Computed values

Ge2B2O5 in P1 | DFT-HSE06 | calculated direct band gap: 4.41 eV | calculated E_gap with SO coupling: 4.35 eV
C12H20CoN6O8S2 in C2/m | DFT-HSE06 | calculated direct band gap: 2.70 eV
V3Pb2O9 in Cc | DFT-HSE06 | calculated direct band gap: 2.97 eV | calculated E_gap with SO coupling: 2.95 eV
Cs2CdFeC6N6 in Fm-3m | DFT-HSE06 | calculated direct band gap: 5.92 eV | calculated E_gap with SO coupling: 5.68 eV
AlCr5S8 in F-43m | DFT-HSE06 | calculated direct band gap: 1.46 eV
Cm4Si3S12 in R3c | DFT-r2SCAN | calculated direct band gap: 2.48 eV
C17H19ClN2S in Pc | DFT-HSE06 | calculated direct band gap: 5.09 eV | calculated E_gap with SO coupling: 5.09 eV
SnCa2SrTe4 in P2/m | GW (G0W0@r²SCAN) | calculated direct band gap: 2.67 eV | QP renormalization factor Z_VBM: 0.78 | spectral weight of the quasiparticle peak at the CBM: 0.79 | calculated E_gap with SO coupling: 2.53 eV | calculated direct band gap with SOC: 2.55 eV
MnSr2Ge2O7 in P-421m | DFT-HSE06 | calculated direct band gap: 3.47 eV [observed: band gap = 3.5 eV (powder, diffuse reflectance)]
Pb4Eu3BiO14 in R-3m | DFT-r2SCAN | calculated direct band gap: 0.46 eV | calculated E_gap with SO coupling: 0.31 eV
TaKS4 in C2/c | DFT-HSE06 | calculated direct band gap: 1.85 eV | calculated E_gap with SO coupling: 1.68 eV | calculated direct band gap with SOC: 1.85 eV
lammerite-β (Cu3As2O8) | r²SCAN+U | calculated direct band gap: 2.28 eV
Gd4Ca3O9 in R3 | DFT-HSE06 | calculated direct band gap: 5.21 eV
ordered Mg0.75Zn0.25O in R-3m | DFT-HSE06 | calculated direct band gap: 5.23 eV | calculated E_gap with SO coupling: 5.19 eV
AlInAu2Te4 in I-4 | DFT-HSE06 | calculated direct band gap: 0.63 eV | calculated E_gap with SO coupling: 0.42 eV | calculated direct band gap with SOC: 0.42 eV
TiBa2S4 in Pnma | DFT-HSE06 | calculated direct band gap: 2.95 eV | calculated E_gap with SO coupling: 2.95 eV
Co4YBaO7 in Cc | DFT-HSE06 | calculated direct band gap: 1.88 eV
half-Heusler SnAuLu | DFT-r2SCAN | calculated direct band gap: 1.03 eV | calculated E_gap with SO coupling: 0.00 eV
C10H4ClMnO4S in P-1 | DFT-HSE06 | calculated direct band gap: 3.21 eV | calculated E_gap with SO coupling: 3.18 eV
AlCaH5 in P21/c | DFT-HSE06 | calculated direct band gap: 3.99 eV | calculated E_gap with SO coupling: 3.62 eV
Bi2Ba2O2S3 in C2/m | r²SCAN+rVV10 | calculated direct band gap: 1.98 eV | calculated E_gap with SO coupling: 1.48 eV
BaI2·2H2O in C2/c | DFT-HSE06 | calculated direct band gap: 4.84 eV | calculated E_gap with SO coupling: 4.57 eV | calculated direct band gap with SOC: 4.57 eV
Cr2ScKO8 in P-3m1 | DFT-HSE06 | calculated direct band gap: 3.70 eV | calculated E_gap with SO coupling: 3.69 eV
MgSrCs2F6 in P4/mmm | DFT-HSE06 | calculated direct band gap: 8.66 eV | calculated E_gap with SO coupling: 8.59 eV
Dy3NiAlS7 in P63 | DFT-HSE06 (remark: 4f levels left out) | calculated direct band gap: 2.99 eV
RbBeScS3 in Cmcm | DFT-HSE06 | calculated direct band gap: 3.18 eV | calculated E_gap with SO coupling: 3.12 eV
C28H20N2 in P-1 | r²SCAN+rVV10 | calculated direct band gap: 1.77 eV
Li2Fe2O9P2F in P1 | DFT-HSE06 | calculated direct band gap: 1.84 eV
Nd2Cu(SO4)2(TeO3)2 in P-1 | DFT-HSE06 (remark: 4f levels left out) | calculated direct band gap: 4.39 eV | calculated E_gap with SO coupling: 4.35 eV
AmK5O5 in C2/m | DFT-HSE06 | calculated direct band gap: 2.64 eV
SbAsSe3 in P21/m | DFT-HSE06 | calculated direct band gap: 0.78 eV | calculated E_gap with SO coupling: 0.54 eV | calculated direct band gap with SOC: 0.76 eV
Cs2ReF6 in P-3m1 | DFT-HSE06 | calculated direct band gap: 4.18 eV